DFT (r2SCAN) run on HfRu2Si [Fm-3m], temperature: 300 finished: lattice thermal conductivity along the most conductive direction at room temperature (BTE, r2SCAN) = 15.62 W/mK, r2SCAN-BTE orientationally averaged lattice thermal conductivity at room temperature in the isotopically pure limit = 17.45 W/mK, four-phonon scattering rate of heat-carrying phonons normalized to their total rate at room temperature (Boltzmann equation, r2SCAN functional) = 5.0 %, phonon mean free path at which the normalized cumulative κ_L reaches 0.5 (BTE with r2SCAN, T = 300 K) = 27.2 nm, aa component of the lattice thermal conductivity tensor at room temperature (BTE with r2SCAN force constants) = 15.62 W/mK, b-axis κ_l at room temperature obtained by solving the BTE with the r²SCAN functional = 15.62 W/mK
DFT (r2SCAN) run on AlMgKAs2 [P2/m], temperature: 300 finished: lattice thermal conductivity along the most conductive direction at room temperature (BTE, r2SCAN) = 6.92 W/mK, r2SCAN-BTE orientationally averaged lattice thermal conductivity at room temperature in the isotopically pure limit = 4.75 W/mK, four-phonon scattering rate of heat-carrying phonons normalized to their total rate at room temperature (Boltzmann equation, r2SCAN functional) = 11.0 %, phonon mean free path at which the normalized cumulative κ_L reaches 0.5 (BTE with r2SCAN, T = 300 K) = 27.9 nm, aa component of the lattice thermal conductivity tensor at room temperature (BTE with r2SCAN force constants) = 5.16 W/mK, b-axis κ_l at room temperature obtained by solving the BTE with the r²SCAN functional = 6.92 W/mK
r2SCAN+rVV10 run on BaRb2GeTe4 [P212121], temperature: 300 finished: lattice thermal conductivity along the most conductive direction at room temperature (BTE, r2SCAN) = 0.30 W/mK, r2SCAN-BTE orientationally averaged lattice thermal conductivity at room temperature in the isotopically pure limit = 0.28 W/mK, four-phonon scattering rate of heat-carrying phonons normalized to their total rate at room temperature (Boltzmann equation, r2SCAN functional) = 14.0 %, phonon mean free path at which the normalized cumulative κ_L reaches 0.5 (BTE with r2SCAN, T = 300 K) = 10.0 nm, aa component of the lattice thermal conductivity tensor at room temperature (BTE with r2SCAN force constants) = 0.28 W/mK, b-axis κ_l at room temperature obtained by solving the BTE with the r²SCAN functional = 0.30 W/mK
DFT (r2SCAN) run on manganese(II) fluoride [Pa-3], temperature: 300 (remark: without scattering by spins) finished: lattice thermal conductivity along the most conductive direction at room temperature (BTE, r2SCAN) = 3.42 W/mK, r2SCAN-BTE orientationally averaged lattice thermal conductivity at room temperature in the isotopically pure limit = 3.42 W/mK, aa component of the lattice thermal conductivity tensor at room temperature (BTE with r2SCAN force constants) = 3.42 W/mK, b-axis κ_l at room temperature obtained by solving the BTE with the r²SCAN functional = 3.42 W/mK, r2SCAN BTE lattice thermal conductivity along c at room temperature = 3.42 W/mK; vs expt.: MnF2 (P42/mnm): thermal conductivity 7.7 W/(m K) (single crystal, along a, 300 K)
DFT (r2SCAN) run on wurtzite beryllium telluride, temperature: 300 finished: lattice thermal conductivity along the most conductive direction at room temperature (BTE, r2SCAN) = 61.43 W/mK, r2SCAN-BTE orientationally averaged lattice thermal conductivity at room temperature in the isotopically pure limit = 119.30 W/mK, four-phonon scattering rate of heat-carrying phonons normalized to their total rate at room temperature (Boltzmann equation, r2SCAN functional) = 10.3 %, phonon mean free path at which the normalized cumulative κ_L reaches 0.5 (BTE with r2SCAN, T = 300 K) = 138.4 nm, aa component of the lattice thermal conductivity tensor at room temperature (BTE with r2SCAN force constants) = 61.43 W/mK, b-axis κ_l at room temperature obtained by solving the BTE with the r²SCAN functional = 61.43 W/mK
r2SCAN+rVV10 run on AlBeKAs2 [I-4m2], temperature: 300 finished: lattice thermal conductivity along the most conductive direction at room temperature (BTE, r2SCAN) = 5.39 W/mK, r2SCAN-BTE orientationally averaged lattice thermal conductivity at room temperature in the isotopically pure limit = 4.09 W/mK, four-phonon scattering rate of heat-carrying phonons normalized to their total rate at room temperature (Boltzmann equation, r2SCAN functional) = 14.5 %, phonon mean free path at which the normalized cumulative κ_L reaches 0.5 (BTE with r2SCAN, T = 300 K) = 19.1 nm, aa component of the lattice thermal conductivity tensor at room temperature (BTE with r2SCAN force constants) = 5.39 W/mK, b-axis κ_l at room temperature obtained by solving the BTE with the r²SCAN functional = 5.39 W/mK
DFT (r2SCAN) run on InGa4N5 [I-4], temperature: 300 finished: lattice thermal conductivity along the most conductive direction at room temperature (BTE, r2SCAN) = 81.46 W/mK, r2SCAN-BTE orientationally averaged lattice thermal conductivity at room temperature in the isotopically pure limit = 89.87 W/mK, four-phonon scattering rate of heat-carrying phonons normalized to their total rate at room temperature (Boltzmann equation, r2SCAN functional) = 3.9 %, phonon mean free path at which the normalized cumulative κ_L reaches 0.5 (BTE with r2SCAN, T = 300 K) = 306.4 nm, aa component of the lattice thermal conductivity tensor at room temperature (BTE with r2SCAN force constants) = 81.46 W/mK, b-axis κ_l at room temperature obtained by solving the BTE with the r²SCAN functional = 81.46 W/mK; vs expt.: InGa4N5 (alloy, P63mc): thermal conductivity 4.7 W/(m K) (film, doped, 125 nm, along c, 295 K, time-domain thermoreflectance)
DFT (r2SCAN) run on MgS [F-43m], temperature: 300 finished: lattice thermal conductivity along the most conductive direction at room temperature (BTE, r2SCAN) = 43.22 W/mK, r2SCAN-BTE orientationally averaged lattice thermal conductivity at room temperature in the isotopically pure limit = 45.88 W/mK, four-phonon scattering rate of heat-carrying phonons normalized to their total rate at room temperature (Boltzmann equation, r2SCAN functional) = 11.9 %, phonon mean free path at which the normalized cumulative κ_L reaches 0.5 (BTE with r2SCAN, T = 300 K) = 65.6 nm, aa component of the lattice thermal conductivity tensor at room temperature (BTE with r2SCAN force constants) = 43.22 W/mK, b-axis κ_l at room temperature obtained by solving the BTE with the r²SCAN functional = 43.22 W/mK
DFT (r2SCAN) run on SnPb2GeTe4 [Cm], temperature: 300 finished: lattice thermal conductivity along the most conductive direction at room temperature (BTE, r2SCAN) = 0.87 W/mK, r2SCAN-BTE orientationally averaged lattice thermal conductivity at room temperature in the isotopically pure limit = 0.70 W/mK, four-phonon scattering rate of heat-carrying phonons normalized to their total rate at room temperature (Boltzmann equation, r2SCAN functional) = 14.4 %, phonon mean free path at which the normalized cumulative κ_L reaches 0.5 (BTE with r2SCAN, T = 300 K) = 8.9 nm, aa component of the lattice thermal conductivity tensor at room temperature (BTE with r2SCAN force constants) = 0.50 W/mK, b-axis κ_l at room temperature obtained by solving the BTE with the r²SCAN functional = 0.87 W/mK
DFT (r2SCAN) run on Be3MgSe4 [P-43m], temperature: 300 finished: lattice thermal conductivity along the most conductive direction at room temperature (BTE, r2SCAN) = 28.86 W/mK, r2SCAN-BTE orientationally averaged lattice thermal conductivity at room temperature in the isotopically pure limit = 32.70 W/mK, four-phonon scattering rate of heat-carrying phonons normalized to their total rate at room temperature (Boltzmann equation, r2SCAN functional) = 6.7 %, phonon mean free path at which the normalized cumulative κ_L reaches 0.5 (BTE with r2SCAN, T = 300 K) = 167.2 nm, aa component of the lattice thermal conductivity tensor at room temperature (BTE with r2SCAN force constants) = 28.86 W/mK, b-axis κ_l at room temperature obtained by solving the BTE with the r²SCAN functional = 28.86 W/mK
r2SCAN+rVV10 run on luzonite-type GaIn3As4 [P-43m] finished: lattice thermal conductivity along the most conductive direction at room temperature (BTE, r2SCAN) = 18.07 W/mK, Δκ_L/κ_L from natural to isotopically pure composition (r2SCAN+vdW, 300 K) = 0.2 %
r2SCAN+rVV10 run on NbSeBr3 [P2/c] finished: lattice thermal conductivity along the most conductive direction at room temperature (BTE, r2SCAN) = 1.64 W/mK